{"formula": "Mo1 O8 Sr1 V2", "sg": "C2/m, #12", "xc": "r2SCAN", "volume [Å3/atom]": 15}
{"formula": "S1 Te3 Ti2", "sg": "Pm, #6", "xc": "r2SCAN+rVV10", "volume [Å3/atom]": 26}
{"formula": "MgCd2ZnS3Te", "sg": "Pm", "xc": "r2SCAN", "volume [Å3/atom]": 25}
{"formula": "Co1 Ir3 Mo12", "sg": "Fm-3, #202", "xc": "PBEsol", "volume [Å3/atom]": 15}
{"formula": "rock-salt zinc sulphide", "sg": "Fm-3m, #225", "experiment": "ZnS (8-layer polytype, P63mc): volume = 19.71 Å³/atom (diffraction)", "xc": "PBEsol", "volume [Å3/atom]": 16}
{"formula": "Al2 Ca4 N1", "sg": "I41/amd, #141", "xc": "PET-OMAD-S (machine-learned potential)", "volume [Å3/atom]": 23}
{"formula": "Mo2 Ta1 W2", "sg": "R-3m, #166", "xc": "r2SCAN", "volume [Å3/atom]": 16}
{"formula": "TiIrSi", "sg": "P-6m2", "xc": "PET-MAD-S 1.6 (machine-learned potential)", "volume [Å3/atom]": 14}
{"formula": "IrPdNi4Ge4Si2", "sg": "I4mm", "xc": "OFR2", "volume [Å3/atom]": 14}
{"formula": "CsRbAg6Te4", "sg": "C2/m", "xc": "r2SCAN", "volume [Å3/atom]": 38}
{"formula": "Fe1 Hg1 Pd6", "sg": "P4/mmm, #123", "xc": "PET-OMat-S (machine-learned potential)", "volume [Å3/atom]": 16}
{"formula": "Cd2 O1 Se1", "sg": "I-42d, #122", "xc": "r2SCAN+D4", "volume [Å3/atom]": 21}
{"formula": "Ag4 Au2 In3 Sn1", "sg": "Amm2, #38", "xc": "PBEsol", "volume [Å3/atom]": 20}
{"formula": "Mn3Cr5Fe3Si5", "sg": "R3m", "xc": "r2SCAN", "remark": "doubtful", "volume [Å3/atom]": 12}
{"formula": "Ge1 Se4 Sn1", "sg": "P-42c, #112", "xc": "PBEsol", "volume [Å3/atom]": 28}
{"formula": "As1 Nb4 P3 Rh4", "sg": "Pm, #6", "xc": "r2SCAN", "volume [Å3/atom]": 14}